{"formula": "MgRhNiIn", "sg": "F-43m", "xc": "PET-OMat-S (machine-learned potential)", "minimum optical phonon frequency ω_min at the Γ point (imaginary modes negative) [cm⁻¹]": 137.1}
{"formula": "ordered In2.5Al0.5BN4", "sg": "P3m1", "case": "P = 3 GPa", "xc": "HSE06", "theoretical smallest direct gap [eV]": 0.847}
{"formula": "In2Al4N3P3", "sg": "Cm", "xc": "MACE-MPA-0 (machine-learned potential)", "remark": "without LO-TO splitting", "highest phonon wavenumber at q = 0 (without LO–TO splitting) [cm⁻¹]": 611}
{"formula": "MnFe2Ni5", "sg": "Cmmm", "xc": "MACE-MPA-0 (machine-learned potential)", "minimum optical phonon frequency ω_min at the Γ point (imaginary modes negative) [cm⁻¹]": 127.3}
{"formula": "LaPd2GeSb", "sg": "P4/nmm", "xc": "vdW-DF3-opt1", "electronic DOS in a window of about ±0.2 eV centered on the Fermi energy [states/eV per atom]": 0.418}
{"formula": "SrCuGe3", "sg": "I4mm", "case": "keeping the SrPdGe3 lattice", "xc": "HSE06", "electronic DOS in a window of about ±0.2 eV centered on the Fermi energy [states/eV per atom]": 0.199}
{"formula": "K2AuCuTe2", "sg": "C2/m", "xc": "LDA", "theoretical E_g [eV]": 1.06}
{"formula": "ordered Y2Co2In0.5Ga0.5", "sg": "C2", "case": "FM", "xc": "PBEsol", "electronic DOS in a window of about ±0.2 eV centered on the Fermi energy [states/eV per atom]": 0.783, "degree of spin polarisation around E_F [%]": 3.01, "largest local magnetic moment (spin contribution) [μB]": 0.319}
{"formula": "SrCaMgPAs", "sg": "Cmc21", "case": "+3.6% biaxial strain in the (100) plane", "xc": "PBEsol+D3(BJ)", "directionally averaged hole effective mass (harmonic mean) [m_0]": 0.357}
{"formula": "USbTe", "sg": "P4/nmm", "xc": "PBEsol", "degree of spin polarisation around E_F [%]": 89.80, "largest local magnetic moment (spin contribution) [μB]": 2.312, "experimental value": "ordered moment = 1.93 μB (tetragonal P4/nmm, single crystal, for U, magnetization)"}
{"formula": "RbCoO2", "sg": "P63/mmc", "xc": "PBEsol", "directionally averaged hole effective mass (harmonic mean) [m_0]": 5.410, "VRH shear modulus G [GPa]": 80.43, "Hill-averaged Young's modulus [GPa]": 202.4, "stiffness matrix element C11 [GPa]": 283.4, "stiffness matrix element C12 [GPa]": 92.21, "stiffness matrix element C13 [GPa]": 65.93}
{"formula": "In2Ti2O7", "sg": "C2/m", "case": "(001) in-plane biaxial strain of -2%", "xc": "HSE06", "first-shell Ti bond distance (max.) [angstrom]": 1.883, "lattice strain Δd/d_0 of the (001) planes [%]": 2.208}